Simulation summary

When Mg2SnGeN4 in Pmn21 is calculated with HSE06 (remark: without LO-TO splitting), the top zone-centre optical mode is 748 1/cm.
We ran PBEsol on Hg3S2Se in C2/c (remark: without LO-TO splitting) and found that its top zone-centre optical mode is 338 1/cm.
When Mg3Sc4Cu in P4/mmm, No. 123 is calculated with PBEsol (remark: without LO-TO splitting), the top zone-centre optical mode is 263 1/cm.
We ran HSE06 on Bi2O2S in P-3m1, No. 164 (+1% biaxial strain in the (0001) plane) (remark: without LO-TO splitting) and found that its top zone-centre optical mode is 396 1/cm.
We ran r²SCAN on Sn4GeS5 in R-3m, No. 166 (remark: without LO-TO splitting) and found that its top zone-centre optical mode is 234 1/cm.
We ran PBEsol on CdCN2 in R-3m, No. 166 (+1% biaxial strain in the (0001) plane, other dimensions held) (remark: without LO-TO splitting) and found that its top zone-centre optical mode is 2002 1/cm.
We ran MACE-MPA-0 (machine-learned potential) on AuGeTe4 in C2/m, No. 12 (-2.4% biaxial strain in the (010) plane) (remark: without LO-TO splitting) and found that its top zone-centre optical mode is 142 1/cm.
When AgTlGeCl6 in P312, No. 149 is calculated with SevenNet-l3i5 (machine-learned potential) (remark: without LO-TO splitting), the top zone-centre optical mode is 267 1/cm.
When CuAu-type CuInS2 (+1% biaxial strain in the (001) plane) is calculated with LDA (remark: without LO-TO splitting), the top zone-centre optical mode is 314 1/cm. In experiments on unstrained CuInS2 (I-42d), the highest zone-centre phonon is 328 cm⁻¹ (infrared spectroscopy).
When KRhS2 in P-3m1 is calculated with MACE-MPA-0 (machine-learned potential) (remark: without LO-TO splitting), the top zone-centre optical mode is 305 1/cm.
We ran PBEsol on BaTiAs2 in P63/mmc (+3.6% biaxial strain in the (0001) plane) (remark: without LO-TO splitting) and found that its top zone-centre optical mode is 236 1/cm.
We ran r²SCAN on Mn2Fe2Ni in I4mm (-0.5% uniaxial strain along [001]) (remark: without LO-TO splitting) and found that its top zone-centre optical mode is 303 1/cm.
When ZrNb2C2 in Immm is calculated with r²SCAN (remark: without LO-TO splitting), the top zone-centre optical mode is 612 1/cm.
When Hf3SiO8 in I-42m, No. 121 (on the lattice of Hf3GeO8) is calculated with PET-OMAD-S (machine-learned potential) (remark: without LO-TO splitting), the top zone-centre optical mode is 808 1/cm.
We ran PET-OMat-S+D3(BJ) (machine-learned potential) on ZrSn2S4Se2 in Cm, No. 8 (-0.75% biaxial strain in the (010) plane) (remark: without LO-TO splitting) and found that its top zone-centre optical mode is 322 1/cm.
When WPt5 in P-62m, No. 189 (at 3 GPa) is calculated with HSE06 (remark: without LO-TO splitting), the top zone-centre optical mode is 193 1/cm.
When SrCoO6I in P312 is calculated with PBEsol (remark: without LO-TO splitting), the top zone-centre optical mode is 674 1/cm.
When AgGa3As2Te2 in P-4m2, No. 115 is calculated with PBEsol (remark: without LO-TO splitting), the top zone-centre optical mode is 251 1/cm.
When WSn3S6Te2 in P3m1, No. 156 is calculated with rVV10 (remark: without LO-TO splitting), the top zone-centre optical mode is 334 1/cm.
We ran r²SCAN on Y2SeH4 in R-3m, No. 166 (remark: without LO-TO splitting) and found that its top zone-centre optical mode is 1213 1/cm.
We ran rVV10 on Li3PO4 in P-3m1, No. 164 (remark: without LO-TO splitting) and found that its top zone-centre optical mode is 985 1/cm. In experiments on Li3PO4 (Pnma), the highest zone-centre phonon is 1153 cm⁻¹ (powder, infrared absorption).
When CdMg3Se4 in R-3m, No. 166 is calculated with r²SCAN (remark: without LO-TO splitting), the top zone-centre optical mode is 322 1/cm.
When Ta2Nb2GeSi in P4mm, No. 99 is calculated with PBEsol (remark: without LO-TO splitting), the top zone-centre optical mode is 397 1/cm.
We ran PBEsol on kesterite Cu2ZnSnS4 (remark: without LO-TO splitting) and found that its top zone-centre optical mode is 339 1/cm. In experiments on Cu2ZnSnS4 (I-4), the highest zone-centre phonon is 352 cm⁻¹ (single crystal, polarised Raman scattering).
When Ti3N2O3 in Cmcm is calculated with r²SCAN (remark: without LO-TO splitting), the top zone-centre optical mode is 742 1/cm.
We ran r²SCAN on Ta3W2Mo in P4/mmm, No. 123 (remark: without LO-TO splitting) and found that its top zone-centre optical mode is 228 1/cm.
We ran r²SCAN on Hg2Mg3S2Te3 in Imm2, No. 44 (remark: without LO-TO splitting) and found that its top zone-centre optical mode is 322 1/cm.
When SnBrI3 in P21 is calculated with rVV10 (remark: without LO-TO splitting), the top zone-centre optical mode is 233 1/cm.
We ran PET-OMat-S (machine-learned potential) on CaAg2P in Cm, No. 8 (remark: without LO-TO splitting) and found that its top zone-centre optical mode is 320 1/cm.
When In2GaAlAs4 in I-4 is calculated with r²SCAN (remark: without LO-TO splitting), the top zone-centre optical mode is 351 1/cm.
We ran PET-MAD-S 1.6 (machine-learned potential) on Nb2Ni3Co in R-3m, No. 166 (at 2.5 GPa) (remark: without LO-TO splitting) and found that its top zone-centre optical mode is 381 1/cm.
We ran PBEsol on Mg3RhCu2 in P4/mmm, No. 123 (remark: without LO-TO splitting) and found that its top zone-centre optical mode is 318 1/cm.